Computed values

Q: What does BEEF-vdW give for MgZnSe2 (P4/mmm)?
A: The density of states within about 0.2 eV of the Fermi energy is 0.317 states/eV per atom, the average vF is 2.859 10⁵ m/s, the Voigt–Reuss–Hill shear modulus is 35.34 GPa, the Young's modulus (Voigt–Reuss–Hill average) is 88.76 GPa, the second-order elastic constant C11 is 108.9 GPa and the second-order elastic constant C12 is 33.28 GPa.

Task: estimate the DFT-PBEsol result for ordered Ba0.5Ca0.5Rh2In (P2/m, monoclinic) (+2.4% (001) biaxial strain).
Answer: density of states within about 0.2 eV of the Fermi energy 0.758 states/eV per atom, strain energy Es 8.895 meV per atom and average in-plane stress (σxx + σyy)/2 (tensile > 0) 2.476 GPa

Q: What does DFT-r2SCAN give for CoNiAgCu (Pmm2, orthorhombic) (uniaxially strained by +1% along [001], zero transverse strain)?
A: The density of states within about 0.2 eV of the Fermi energy is 0.676 states/eV per atom, the average vF is 3.852 10⁵ m/s, the spin polarisation of the electronic states near the Fermi level is -58.64 %, the maximum local spin moment is 2.097 μB, the orbital contribution to the magnetic moment of the most magnetic element is 0.095 μB and the strain energy Es is 0.967 meV per atom.

Task: estimate the DFT-HSE06 result for SrRh2Se6 (P-31m).
Answer: density of states within about 0.2 eV of the Fermi energy 0.304 states/eV per atom

Q: What does PBEsol+SOC give for Sc2Rh4TlAl (P4/mmm, tetragonal)?
A: The density of states within about 0.2 eV of the Fermi energy is 0.225 states/eV per atom.

Q: What does DFT (LDA) give for PdIr2Si2 (P-3m1, trigonal)?
A: The density of states within about 0.2 eV of the Fermi energy is 0.547 states/eV per atom.

Task: estimate the r²SCAN+rVV10 result for NiPtBi3 (P21/m, monoclinic) (-0.75% strain applied along the [001] axis).
Answer: density of states within about 0.2 eV of the Fermi energy 0.501 states/eV per atom

Q: What does DFT-PBEsol give for Sc5IrIn4 (P4/mmm, tetragonal)?
A: The density of states within about 0.2 eV of the Fermi energy is 0.836 states/eV per atom.

Task: estimate the MS2 result for HfTe3 (P4/nmm, tetragonal) (remark: doubtful).
Answer: density of states within about 0.2 eV of the Fermi energy 0.635 states/eV per atom

Task: estimate the OFR2 result for Ir3Te4 (R-3m, rhombohedral).
Answer: density of states within about 0.2 eV of the Fermi energy 0.909 states/eV per atom

Task: estimate the DFT-HSE06 result for La2Ir3CuGa4 (P-4m2, tetragonal) (+1% (110) biaxial strain).
Answer: density of states within about 0.2 eV of the Fermi energy 0.573 states/eV per atom, strain energy Es 1.003 meV per atom and average in-plane stress (σxx + σyy)/2 (tensile > 0) 0.839 GPa

Q: What does DFT-r2SCAN give for Ti7Te (Fm-3m, cubic) (constrained to the Zr7Te lattice) (remark: doubtful)?
A: The density of states within about 0.2 eV of the Fermi energy is 1.411 states/eV per atom, the spin polarisation of the electronic states near the Fermi level is -38.28 % and the maximum local spin moment is 1.480 μB.

Task: estimate the OFR2 result for CoPd3 (R-3m, rhombohedral) (at a pressure of 10 GPa).
Answer: density of states within about 0.2 eV of the Fermi energy 0.967 states/eV per atom, average vF 3.843 10⁵ m/s, spin polarisation of the electronic states near the Fermi level -43.52 % and maximum local spin moment 2.021 μB
In the lab, CoPd3 (alloy, Fm-3m) at ambient pressure shows an ordered moment of 2 μB (for Co, neutron diffuse scattering).

Task: estimate the MS0 result for ZrFe2In (P4/mmm, tetragonal).
Answer: density of states within about 0.2 eV of the Fermi energy 0.552 states/eV per atom, average vF 4.322 10⁵ m/s, spin polarisation of the electronic states near the Fermi level -3.64 % and maximum local spin moment 2.314 μB

Task: estimate the PBEsol+SOC result for NbMn2Te6 (C2/m, monoclinic).
Answer: density of states within about 0.2 eV of the Fermi energy 0.520 states/eV per atom, maximum local spin moment 2.657 μB and maximum magnitude of the site-projected orbital moment 0.065 μB

Q: What does HSEsol give for La2Y2In2O (I4/mmm, tetragonal) (constrained to the La2Sc2In2O lattice) (remark: doubtful: the average over energy may be far from the value at the Fermi level itself, and can even change the other way)?
A: The density of states within about 0.2 eV of the Fermi energy is 0.452 states/eV per atom.

Q: What does r²SCAN+D3(BJ) give for ReMoS2Se2 (R3m, rhombohedral)?
A: The density of states within about 0.2 eV of the Fermi energy is 0.636 states/eV per atom.

Task: estimate the rMS-RPBEl result for TiRu2Ni (P4/mmm, tetragonal) (constrained to the WRu2Ni lattice).
Answer: density of states within about 0.2 eV of the Fermi energy 0.974 states/eV per atom, average vF 3.958 10⁵ m/s and maximum local spin moment 0.000 μB

Q: What does DFT-PBEsol give for In2Ga2N3As (P3m1, trigonal) (uniaxially strained by +1.6% along [0001], zero transverse strain)?
A: The density of states within about 0.2 eV of the Fermi energy is 0.099 states/eV per atom, the strain energy Es is 2.475 meV per atom and the tension-positive uniaxial stress is 3.245 GPa.

Task: estimate the HISS result for Nb5WCo4 (P4/mmm, tetragonal) (+0.75% strain applied along the [001] axis).
Answer: density of states within about 0.2 eV of the Fermi energy 0.578 states/eV per atom

Task: estimate the DFT-HSE06 result for TiCu5As (P4/mmm, tetragonal).
Answer: density of states within about 0.2 eV of the Fermi energy 0.443 states/eV per atom

Q: What does DFT (LDA) give for TaCo7 (Fm-3m)?
A: The density of states within about 0.2 eV of the Fermi energy is 1.313 states/eV per atom, the spin polarisation of the electronic states near the Fermi level is -38.45 % and the maximum local spin moment is 1.653 μB.

Q: What does DFT-PBEsol give for MoMnFeZn (F-43m, cubic) ((001) biaxial strain, ε∥ = -4.5%, ε⊥ = 0)?
A: The density of states within about 0.2 eV of the Fermi energy is 0.950 states/eV per atom, the average vF is 2.018 10⁵ m/s, the spin polarisation of the electronic states near the Fermi level is -65.05 %, the maximum local spin moment is 0.566 μB, the MCA energy (positive for easy-axis anisotropy) is 0.005 meV per atom and the volumetric magnetocrystalline anisotropy Kmc (positive for easy axis, negative for easy plane) is 0.075 MJ/m³.

Task: estimate the DFT-PBEsol result for Al3Ag2Cu2 (I4mm, tetragonal) (constrained to the Co3Ag2Cu2 lattice).
Answer: density of states within about 0.2 eV of the Fermi energy 0.244 states/eV per atom

Task: estimate the AM05 result for Nb4Mo3Ru (Pmmm) (+2% biaxial strain in the (001) plane).
Answer: density of states within about 0.2 eV of the Fermi energy 0.617 states/eV per atom

Task: estimate the optB88-vdW result for Cs2NaAgF6 (Fm-3m, cubic) (remark: doubtful: the average over energy may be far from the value at the Fermi level itself, and can even change the other way).
Answer: density of states within about 0.2 eV of the Fermi energy 0.941 states/eV per atom

Task: estimate the DFT-PBEsol result for Sr2RuCuZn6 (C2/m, monoclinic) ((001) biaxial strain, ε∥ = +3%, ε⊥ = 0).
Answer: density of states within about 0.2 eV of the Fermi energy 0.471 states/eV per atom, strain energy Es 14.52 meV per atom and average in-plane stress (σxx + σyy)/2 (tensile > 0) 3.572 GPa

Q: What does PBEsol+SOC give for NaPbMnH6 (F-43m, cubic)?
A: The density of states within about 0.2 eV of the Fermi energy is 0.364 states/eV per atom, the maximum local spin moment is 2.127 μB and the maximum magnitude of the site-projected orbital moment is 0.027 μB.

Task: estimate the SCAN result for YPdTl (P-62m, hexagonal).
Answer: density of states within about 0.2 eV of the Fermi energy 0.655 states/eV per atom

Task: estimate the mBEEF result for In2Al2NAs3 (Pmm2, orthorhombic) (uniaxially strained by +2% along [001], zero transverse strain).
Answer: density of states within about 0.2 eV of the Fermi energy 0.022 states/eV per atom

Task: estimate the MGGAC result for YbPt (Pm-3m, cubic) ((111) biaxial strain, ε∥ = +2.4%, ε⊥ = 0).
Answer: density of states within about 0.2 eV of the Fermi energy 0.305 states/eV per atom and average vF 3.766 10⁵ m/s

Task: estimate the AM05 result for Li3PdGa3Sn2 (P-62m, hexagonal) (remark: doubtful).
Answer: density of states within about 0.2 eV of the Fermi energy 0.329 states/eV per atom